As_Ge in BaAuGe (No. 198) (substituted fraction x = 1/8) was studied in HSE06, where its DOS near E_F (about ±0.4 eV) equals 0.378 states/eV per atom.

Within revPBE0, Te_Nb in Ba₂LaNbO₆ (No. 12) (substituted fraction x = 1/4) is found to have a calculated largest spacing between adjacent energy levels near the Fermi level of 2.635 eV, a calculated electronic gap between occupied and empty levels of 1.308 eV, a net magnetic moment of the simulation cell (spin only) of 1 μB and a maximum spin magnetic moment on a single atom of 0.180 μB.

Within Hartree-Fock, MgV₂O₅ (No. 63) is found to have a volume per atom of 13 Å³ per atom.

The (101) surface of scheelite SrWO4 (I41/a) (4.9 Å film) was studied in PBEsol, where its E_surf equals 0.5 J m-2.

Sc₆PtSe₂ (No. 189) was studied in optB88-vdW, where its DOS near E_F (about ±0.2 eV) equals 1.202 states/eV per atom.

Within r2SCAN, the (110) surface of Ca4Al2N (I41/amd) (8.5 Å film) is found to have a ⟨d_NN⟩ of 2.421 Å, a film thickness (nucleus to nucleus) of 7.564 Å and a shortest nearest-neighbor distance of 2.182 Å.

InAlPSb(010) surface (No. 9) (d_slab = 12.7 Å) was studied in r2SCAN, where its VBM depth below vacuum equals 5.2 eV.

MgHf₄Zn₅ (No. 123) was studied in optPBE-vdW, where its calculated electronic band gap equals 0.0 eV.

Neutral Va_Hf (site 2 of 2) in Hf₂ZrVSe₈ (No. 10) (24 atoms per supercell) was studied in PBEsol+DMFT, where its maximum PM-phase persistent d-shell moment equals 1.267 μB and its largest instantaneous d-electron local moment equals 2.066 μB.

Within WC, Sn_In in Ag₅ZnIn (No. 123) (substituted fraction x = 1/4) is found to have a DOS near E_F (about ±0.4 eV) of 0.339 states/eV per atom.

WAl(001) surface (No. 227) (d_slab = 10.9 Å) was studied in PBEsol (remark: doubtful), where its DOS near E_F (about ±0.2 eV) equals 0.570 states/eV per atom.

The (110) surface of Hf4MnRh3 (P4/mmm) (11.4 Å film) was studied in HISS (remark: doubtful: it includes the strain energy of another functional's geometry), where its E_surf equals 1.9 J m-2.

Within r2SCAN, Ti₄C₂GeSn (No. 187) is found to have a volume per atom of 14 Å³ per atom.

Bi_Sn in stannite-type copper cobalt tin selenide (substituted fraction x = 1/4) was studied in LDA (remark: doubtful), where its substitution energy equals 0.6 eV.

Within r2SCAN, Ba₃Si₂As₄(001) surface (No. 15) (d_slab = 6.5 Å) is found to have a VBM depth below vacuum of 3.8 eV.

A film with its surfaces parallel to the (001) planes of LaBiO₄ (approximately 10 Å thick, indexed in the ordered unit cell, with S on the outermost O sites) was studied in HISS, where its calculated electronic band gap equals 1.7 eV.

Neutral Va_N (site 2 of 2) in Sc₄InN₃ (No. 194) (48 atoms per supercell) was studied in PBEsol, where its DOS near E_F (about ±0.4 eV) equals 0.316 states/eV per atom.

Within HSE06, a vanadium atom occupying a molybdenum lattice site (site 3 of 3) in HfMoN₂ (No. 149) (substituted fraction x = 1/9) is found to have a DOS near E_F (about ±0.4 eV) of 0.248 states/eV per atom.

Within LDA, a neutral O interstitial in ZrTi4S10 (P-3m1) (45-atom cell, from the pure elements) (remark: doubtful: it includes the strain energy of another functional's geometry) is found to have an energy of formation of -1.5 eV.

MgHf₄In₅(101) surface (No. 123) (d_slab = 9.2 Å) was studied in HISS (remark: doubtful: it includes the strain energy of another functional's geometry), where its E_surf equals 1.5 J m-2.

Cl_S (next to 1 Hf and 2 Ta) in HfTa₂Pt₂S₁₀ (No. 2) (substituted fraction x = 1/20) was studied in r²SCAN+D3(BJ), where its DOS near E_F (about ±0.4 eV) equals 0.316 states/eV per atom.

Neutral Va_As (next to 3 Al and 1 In) in InAl₅N₄As₂ (No. 146) (48-atom supercell, referenced to the pure elements) was studied in MACE-MPA-0 (machine-learned potential), where its energy of formation equals 2.2 eV.

Ti3TaNb2Ru6 (P-3m1) was studied in r²SCAN+SOC, where its DOS near E_F (about ±0.4 eV) equals 1.043 states/eV per atom.

Within optB88-vdW, Ir_Sc in zircon-type scandium vanadate (substituted fraction x = 1/6) is found to have a calculated largest spacing between adjacent energy levels near the Fermi level of 1.190 eV and a calculated electronic gap between occupied and empty levels of 1.190 eV. In experiments on undoped ScVO4 (I41/amd), the optical gap is 3.49 eV (77 K, lowest band of the luminescence excitation spectrum).

A film with its surfaces parallel to the (100) planes of Ca₄GeS₅ (film thickness ~9 Å, plane indexed on the ordered lattice) was studied in TM, where its conduction band minimum below the vacuum level equals 2.0 eV.

Within r2SCAN, Zr_Ti in NiAs-type titanium monoselenide (substituted fraction x = 1/18) is found to have a lattice parameter a of 3.436 Å, a length of lattice vector c of 6.784 Å, a doped-site bond distance d_avg, averaged over the 6 nearest neighbours of 2.671 Å and a ΔV_atom/V_atom of 1.089 %.

A neutral O vacancy (site 3 of 4) in Ba2YB2O6Cl (P21/m) (48-atom cell) was studied in r2SCAN, where its mean outward relaxation of the nearest neighbours around the defect equals -0.196 Å and its displacement d_max of the most displaced host atom equals 0.198 Å.

Within r2SCAN, SrAu₆Si(10-10) surface (No. 166) (d_slab = 9.7 Å) is found to have an electron work function of 4.2 eV.

Within LDA (VWN), Mg₂Au₃Ag₄ (No. 12) is found to have a DOS near E_F (about ±0.4 eV) of 0.259 states/eV per atom.

An isolated sheet of MgSn₃O₄ (No. 12) (2-layer-thick film) was studied in rVV10, where its conduction-band effective mass equals 1.45 m0.

Ni substituting for Pt (next to 8 Al and 4 Pt) in MnPt3Al2 (P4/mmm) (1 in 12) was studied in r2SCAN, where its lattice parameter a equals 2.851 Å, its length of lattice vector c equals 10.56 Å, its doped-site bond distance d_avg, averaged over the 12 nearest neighbours equals 2.691 Å and its ΔV_atom/V_atom equals -1.250 %.

In₃Ga₃Al₄P₆Sb₄ (No. 8) was studied in PET-OMat-S (machine-learned potential), where its K_0 equals 56 GPa.